Calculated properties

Formula  Symmetry  System  measured  Functional  Remark  Formation energy [eV/atom]
Ni8Si  I4/mmm  -  -  r²SCAN  -  -0.17
HgPbTe$_2$  C2/m  -  -  r²SCAN  -  -0.25
HfSn3S4Te4  C2  -  -  MACE-MPA-0 (machine-learned potential)  -  -0.50
GaInLi$_2$SSe$_3$  P1  -  -  PET-OMat-S (machine-learned potential)  -  -0.92
ThSi2-type USi$_2$  -  -  formation enthalpy = -131 kJ/mol, or -0.451 eV/atom (direct-reaction calorimetry)  LAK  doubtful: it includes the strain energy of another functional's geometry  -0.32
GaNiCuTi  F$\bar{4}$3m  -  -  HSE06  doubtful: it includes the strain energy of another functional's geometry  -0.44
AgTiHf  P4/mmm  -  -  RPA@r2SCAN  -  -0.06
V$_6$Ta$_4$GeSi  P$\bar{3}$m1  -  -  PBEsol  -  -0.33
IrFeSc$_2$  P4/mmm  -  -  MACE-MPA-0 (machine-learned potential)  -  -0.54
AlVZnO$_4$  Imma  spins ferromagnetic  -  BEEF-vdW  doubtful: it includes the strain energy of another functional's geometry  -2.36
BiNS$_2$Cl$_6$  Immm  -  -  r2SCAN+D3(BJ)  -  -0.41
GeGa$_4$STe$_6$  P$\bar{3}$m1  -  -  r2SCAN+rVV10  -  -0.20
Mn2CoIn  F-43m  -  -  SevenNet-l3i5 (machine-learned potential)  -  0.16
AlGaS2Te  P43  -  -  HSE06  -  -0.84
Cu$_3$AsS$_3$Se  Aem2  -  -  r2SCAN-L  doubtful: it includes the strain energy of another functional's geometry  -0.24
BiCa$_2$I  R$\bar{3}$m  -  -  PBEsol  -  -1.24
Hg$_2$SnPb$_2$Te$_5$  R3m  -  -  SevenNet-l3i5 (machine-learned potential)  -  -0.23
Hg$_2$PdCs$_2$Cl$_8$  C2/m  -  -  r²SCAN  -  -1.26
IrPdBaSi$_2$  I$\bar{4}$m2  -  -  SCAN  doubtful: it includes the strain energy of another functional's geometry  -0.77
rutile SnO2  P42/mnm  -  formation enthalpy = -581 kJ/mol (tetragonal, 293 K)  LAK  -  -2.04
Hg$_4$ZnSeTe$_4$  Imm2  -  -  PET-OMAD-S (machine-learned potential)  -  -0.19
In$_2$CS  I$\bar{4}$2d  -  -  PBEsol  -  0.15
ordered Pt$_5$Se$_{0.5}$S$_{3.5}$  P1  -  -  PBEsol  -  -0.38
ordered TiCl$_{1.5}$Br$_{1.5}$  Amm2  -  -  rev-vdW-DF2  -  -1.66
MnSe2  Cmmm  -  MnSe2 (Pa-3): formation enthalpy = -180.5 kJ/mol (298 K)  PBEsol  -  -0.28
CoCu4Sn7  Cmm2  -  -  MACE-MPA-0 (machine-learned potential)  -  0.11
SnZrMoSe6  P3m1  -  -  r²SCAN  doubtful: it includes the strain energy of another functional's geometry  -0.75
NbZr$_4$N$_5$  R$\bar{3}$m  -  -  rMS-RPBEl  -  -1.48
Ga$_7$P$_5$Sb$_2$  R3m  -  -  PBEsol+D3  doubtful: it includes the strain energy of another functional's geometry  -0.25
CuLiPb$_2$S$_2$F$_2$  P$\bar{4}$m2  -  -  SevenNet-0 (machine-learned potential)  -  -1.27
FePd4Ni4  C2/m  -  -  SevenNet-l3i5 (machine-learned potential)  -  -0.01
AlPS$_2$  P2/c  -  -  PBEsol  -  -0.40